formula  space group  case  measured  functional  remark  result
cubic K2TeCl6  -  -  volume = 28.96 Å³/atom (diffraction)  PET-OMat-S (machine-learned potential)  -  volume 31.1 Å^3/atom
CdSiN2  P-6m2  -  -  PBE+D3+SOC  -  density of electronic states g(E) within roughly 0.2 eV on either side of the Fermi level 0.481 states/eV per atom; average electron speed at the Fermi level 3.816 10⁵ m/s
Zn2GeHfO6  R3  -  -  PBEsol  -  volume 10.6 Å^3/atom
NiRu3Si8  Pm-3m  -  -  PBE  -  volume 14.8 Å^3/atom
NiIrZnSi  F-43m  pressure: 6 GPa  -  PET-OMat-S (machine-learned potential)  -  lowest q = 0 optical phonon frequency ν_opt (minus sign if imaginary) 141.5 cm-1
Cd5SeTe4  R3m  (0001) in-plane biaxial strain of -0.8%  -  bond-order (force field)  -  strain energy 0.940 meV/atom; direction-averaged in-plane stress σip (positive for tension) -0.586 GPa
GeTaCSn  P3m1  at 4 GPa  -  PBE  -  density of electronic states g(E) within roughly 0.4 eV on either side of the Fermi level 0.466 states/eV per atom
TaW3S4Se4  P3m1  -  -  PBE+D3(BJ)  -  formation energy per atom -0.81 eV atom⁻¹
ZrSi2O6  C2  -  -  rev-vdW-DF2  -  directionally averaged hole effective mass (harmonic mean) 3.841 m₀
Co2PtNi2  R-3m  -  -  EAM (force field)  -  VRH shear modulus G 61.68 GPa; VRH Young's modulus 165.7 GPa; elastic constant C11 274.5 GPa; elastic constant C12 135.3 GPa; elastic constant C13 116.1 GPa; elastic constant C33 299.9 GPa
cubic CsPbF3  Pm-3m  +1% biaxial strain in the (001) plane  -  LDA  without LO-TO splitting  highest optical phonon frequency at Γ 253 cm-1
Hf2Sn2TeS3Se4  -  sheet, under an in-plane biaxial strain of +1%  -  PBEsol  -  VBM depth below vacuum 5.95 eV
Mg2ZnO3  P-3m1  (0001) in-plane biaxial strain of +2.4%  -  PBE  -  volume 10.2 Å^3/atom
Pb2AsNbO6  Amm2  -  -  PBE  -  formation energy per atom -1.69 eV atom⁻¹
33R-SiC  -  -  band gap = 3.0 eV (33R, 4.2 K)  mBJ  -  computed band gap 2.93 eV
Fe5Zn3Cr4O16  C222  -  -  r2SCAN  -  net magnetic moment μ 0.14 Bohr magnetons per atom